First-principles data

In<sub>4</sub>GaP<sub>3</sub>Sb<sub>2</sub> [R3m, no. 160] | PBEsol | bulk modulus B 55 GPa
Al<sub>4</sub>P<sub>2</sub>AsSb [P3m1, no. 156] | PET-OMat-S (machine-learned potential) | bulk modulus B 66 GPa
CrSnO<sub>2</sub> [P6<sub>3</sub>/mmc, no. 194] | HSE06 | bulk modulus B 152 GPa
HfTa<sub>3</sub>CN<sub>3</sub> [Pm-3m, no. 221] | r2SCAN | bulk modulus B 333 GPa
Mo3As2P [P-62c] | HSE06 | bulk modulus B 224 GPa
HfTaGaC [P-3m1] | PBEsol | bulk modulus B 176 GPa
BaAu<sub>3</sub>Si [R3m, no. 160] | HSE06 (remark: doubtful: the cell is unstable against strain in DFT) | bulk modulus B 77 GPa
Ga<sub>6</sub>N<sub>3</sub>PAs<sub>2</sub> [P31m, no. 157] | PET-OMAD-S (machine-learned potential) | bulk modulus B 98 GPa
WRu<sub>5</sub>Al<sub>4</sub> [P4/mmm, no. 123] | PET-OMat-S (machine-learned potential) | bulk modulus B 207 GPa
GaB<sub>2</sub>As<sub>2</sub>Sb [Imm2, no. 44] | PET-OMAD-S (machine-learned potential) | bulk modulus B 95 GPa
B2 RuAl | r2SCAN | bulk modulus B 223 GPa [experiment: bulk modulus 208 GPa (polycrystal, experimental column of Table 8)]
Al2NP [Pmc21] | PBEsol | bulk modulus B 128 GPa
HfZrMo<sub>2</sub> [P4/mmm, no. 123] | PET-OMAD-S (machine-learned potential) | bulk modulus B 144 GPa
BaSrAg<sub>4</sub> [Immm, no. 71] | PET-OMat-S (machine-learned potential) | bulk modulus B 33 GPa
In4AlPSb4 [R3m] | PET-OMat-S (machine-learned potential) | bulk modulus B 42 GPa
tetragonal AgGaS<sub>2</sub> | PET-OMAD-S (machine-learned potential) | bulk modulus B 68 GPa [experiment: bulk modulus 67 GPa (chalcopyrite)]
MgCdZr<sub>2</sub>Zn<sub>2</sub> [Imma, no. 74] | PBEsol | bulk modulus B 80 GPa
GaAl3P3Sb [R3m] | PET-OMat-S (machine-learned potential) | bulk modulus B 69 GPa
TiNiCuAl [F-43m, no. 216] | PBEsol | bulk modulus B 164 GPa
Ta<sub>3</sub>MoV<sub>2</sub>C<sub>6</sub> [P4mm, no. 99] | PBEsol | bulk modulus B 333 GPa
InGaF<sub>6</sub> [R-3, no. 148] | PET-OMAD-S (machine-learned potential) | bulk modulus B 24 GPa
Y6CrIn2N3 [C2/m] | PBEsol | bulk modulus B 82 GPa
Ti<sub>6</sub>Al<sub>2</sub>C [P-62m, no. 189] | PBEsol | bulk modulus B 141 GPa
YScIn<sub>2</sub>N<sub>4</sub> [R-3m, no. 166] | PBEsol | bulk modulus B 183 GPa